Simulation summary

HfMo3N4 (space group C2/m), -3% uniaxial strain along [001], other dimensions held by DFT (r2SCAN) -> average nearest-neighbour interatomic distance 2.157 Å, minimum distance from Hf to its nearest neighbors 2.201 Å, maximum first-shell bond length around hafnium 2.227 Å
Co5Hf (space group F-43m, #216) by AM05+SOC -> computed band gap Eg 0.00 eV
C10H10Cl2CdN6O2 (space group P-1) by rVV10 (remark: without LO-TO splitting) -> highest optical phonon frequency at Γ 3432 cm⁻¹
W2V2STe7 (space group P3m1) by v2-sregTM -> total magnetic moment per atom 0.17 μB/atom
Rh6NbTa (space group P4/mmm, #123), ε_biax = -4.5% in the (001) plane by rSCAN -> density of states within about 0.2 eV of the Fermi energy 0.561 states/eV per atom
FeNi2Au (space group R-3m) by vdW-DF-cx -> total magnetic moment per atom 1.00 μB/atom
InTiF6 (space group R-3m, #166) by DFT (PBEsol) (remark: doubtful) -> mass per unit volume 4.685 g/cc, length of lattice vector a 7.004 Å, cell length c 6.924 Å
hexagonal FeGe (space group P6/mmm, #191), -3% uniaxial deformation along [0001] by DFT (r2SCAN) -> length of lattice vector a 5.009 Å, cell length c 3.988 Å, mass per unit volume 7.385 g/cc, average nearest-neighbour interatomic distance 2.470 Å, minimum distance from Fe to its nearest neighbors 2.463 Å, maximum first-shell bond length around iron 2.505 Å; vs experimental value: unstrained FeGe (P6/mmm): a = 4.998, c = 4.051 Å (single crystal, 293 K, single-crystal X-ray diffraction)
RuSi (space group P63/mmc, #194) by RPA@r2SCAN -> total energy with respect to the P4/nmm structure 97.34 meV/atom
Mn5Ir (space group Cmmm) by PBEsol+SOC -> total magnetic moment per atom 0.00 μB/atom
V3WS2Se6 (space group P3m1, #156) by rev-vdW-DF2 -> total magnetic moment per atom 0.20 μB/atom
La2OsRhSi4 (space group Amm2), +1% uniaxial strain along [100] by DFT (PBEsol) -> density of states within about 0.2 eV of the Fermi energy 0.460 states/eV per atom, strain energy 1.042 meV/atom, stress along the uniaxial loading direction (positive for tension) 1.744 GPa